Calculations on CsCl-type CaPd [Pm-3m] with DFT (PBEsol) yield an electronic DOS in a window of about ±0.2 eV centered on the Fermi energy of 0.393 states/eV per atom, a directionally averaged bare plasma frequency of 4.754 eV and a ⟨ρλ⟩ (orientational average) of 16.26 10⁻¹⁶ Ω m². Calculations on calcium selenide [Fm-3m] (lattice parameters set to CaS values) with DFT (PBE) (remark: without LO-TO splitting) yield a highest optical phonon frequency at Γ of 219 cm-1. As measured, unstrained CaSe (Fm-3m) has a highest zone-centre phonon of 168 cm⁻¹ (single crystal, infrared reflection). With PET-OMat-S (machine-learned potential), we obtain for cubic boron arsenide ((001) plane strained biaxially by -0.8%) a strain-induced change in total energy of 1.788 meV atom⁻¹ and a direction-averaged in-plane stress σip (positive for tension) of -2.499 GPa. With DFT (r2SCAN), we obtain for SnGe4Pb [P2_1] an electronic DOS in a window of about ±0.4 eV centered on the Fermi energy of 0.073 states/eV per atom. With DFT (PBE), we obtain for Pb3Zr2SnO9 (lead zirconium tin oxide) [P4/mmm] (P = 4 GPa) an atomic volume of 14 Å3/atom. With PBE+U, we obtain for Li2CoMnF7 (lithium cobalt manganese fluoride) [C2/m] a net magnetization of 0.3 μ_B/atom. Calculations on TiNb3Ru4 intermetallic [P4/mmm] with SevenNet-0 (machine-learned potential) yield an elastic tensor component C44 of 34.19 GPa, a Poisson's ratio from the Hill-averaged bulk and shear moduli of 0.450, a speed of sound (longitudinal, polycrystalline) of 5.234 km/s, an aggregate shear-wave velocity VS of 1.582 km/s and a ΘD (elastic) of 213.9 K. Calculations on RbTlMg2F6 (rubidium thallium magnesium fluoride) [P4/mmm] (lattice parameters set to RbKMg2F6 values) with DFT-LDA yield a calculated energy band gap of 4.6 eV. With PBE0, we obtain for HfSnS4 (hafnium tin sulfide) [P-3m1] (P = 0.5 GPa) a calculated direct band gap of 3.253 eV. With DFT (PBE), we obtain for Pb2ZnSTe2 [P3m1] an enthalpy of formation of -0.3 eV atom⁻¹. With PET-OMat-S (machine-learned potential), we obtain for FeCoB2 [P21/m] (-3% biaxial strain in the (100) plane) a strain-induced change in total energy of 23.43 meV atom⁻¹ and a direction-averaged in-plane stress σip (positive for tension) of -16.30 GPa. Calculations on Sc3Co2Ge2Si [Cmcm] with DFT (PBE) yield a net magnetization of 0.0 μ_B/atom. Calculations on a two-dimensional (2D) nanosheet of ZrSSe (lattice parameters set to SnSSe values) with DFT (PBE) (remark: doubtful) yield an E_vac − E_CBM of 5.1 eV. With DFT (PBE), we obtain for NiCuZn2 [Pmmm] (-1.2% biaxial strain in the (010) plane) (remark: without LO-TO splitting) a highest optical phonon frequency at Γ of 229 cm-1. Calculations on a two-dimensional (2D) nanosheet of cadmium(II) chloride (uniaxially strained in-plane by +3%, normal to a shortest lattice vector) with DFT (PBE) (remark: without LO-TO splitting) yield a highest optical phonon frequency at Γ of 220 cm-1. Calculations on GeSi2O6 [C222] (uniaxial strain ∥ [010]: +2%) with CHGNet 0.3.0 (machine-learned potential) yield a strain-induced change in total energy of 1.455 meV atom⁻¹ and a uniaxial stress (tension positive) of 1.579 GPa.